When CaCuGa2Ni [I-4m2] is calculated with r2SCAN, the volume per atom is 17.2 Å3/atom. We ran PBEsol on Al9Nb2Ti [P-3m1] and found that its average DOS within approximately ±0.4 eV of the Fermi level is 0.556 states/eV per atom, its G_Hill is 72.41 GPa, its Hill Young's modulus E_H is 181.9 GPa, its highest Γ-point phonon frequency of the simulation cell is 351.8 1/cm, its enthalpy of mixing ΔH_mix from the Pm-3m end members TiAl3 and NbAl3 is -1.775 meV per atom and its ν_VRH is 0.256. We ran LDA on N6NbTi5 [P-3m1] (remark: doubtful: it includes the strain energy of another functional's geometry) and found that its enthalpy of formation is -2.05 eV atom⁻¹. When Mg6HfZr2In3 [C2/m] is calculated with PBEsol, the average DOS within approximately ±0.4 eV of the Fermi level is 0.460 states/eV per atom, the G_Hill is 46.90 GPa, the Hill Young's modulus E_H is 115.6 GPa, the highest Γ-point phonon frequency of the simulation cell is 290.9 1/cm, the enthalpy of mixing ΔH_mix from the P4/mmm end members Mg2HfIn and Mg2ZrIn is -0.065 meV per atom and the ν_VRH is 0.232. When AlO3Y [Pnma] (uniaxially strained by +2.4% along [100]) is calculated with r2SCAN, the maximum first-shell Y–neighbour separation r_max is 2.553 angstrom and the average transverse strain is -0.610 %. We ran LDA on AgPdSc [P6_3/mmc] and found that its average DOS within approximately ±0.2 eV of the Fermi level is 0.627 states/eV per atom. When Li2GeSe3 [Imm2] is calculated with BLYP, the transverse wave speed c_T in a polycrystalline solid is 1.877 km s⁻¹ and the Debye temperature Θ_D from the average sound velocity is 211.8 K. We ran PBEsol on GeO5Y2 [Cmc2_1] (biaxially strained by +2% in the (001) plane) and found that its E_strain is 7.461 meV per atom and its mean in-plane stress σ_∥ (positive = tensile) is 4.352 GPa. We ran WC on HfRu2Sb2 [I4/mmm] and found that its enthalpy of formation is 0.21 eV atom⁻¹. We ran HSE06 on Mg2O3Zn [Cmcm] and found that its computed electronic band gap is 4.14 eV. Experiment gives CuAlSe2 (I-42d) a volume of 21.54 Å³/atom (diffraction). When CuAu-ordered CuAlSe2 [P-4m2] is calculated with PBEsol+D3, the volume per atom is 20.8 Å3/atom. We ran HSE06 on N3Zr4 [R-3m] (in the unit cell of Ti4N3) and found that its computed electronic band gap is 0.00 eV. When BaF6MnZn [P312] is calculated with M05-2X, the computed electronic band gap is 8.84 eV. When Au2BaPd [R-3m] is calculated with BEEF-vdW, the volume per atom is 26.8 Å3/atom. When BaNb2O6Sr [Fm-3m] (pressurized to 10 GPa) is calculated with HSE06, the volume per atom is 12.7 Å3/atom. When Al2In5Sb7 [I-4m2] is calculated with PBEsol, the volume per atom is 33.0 Å3/atom.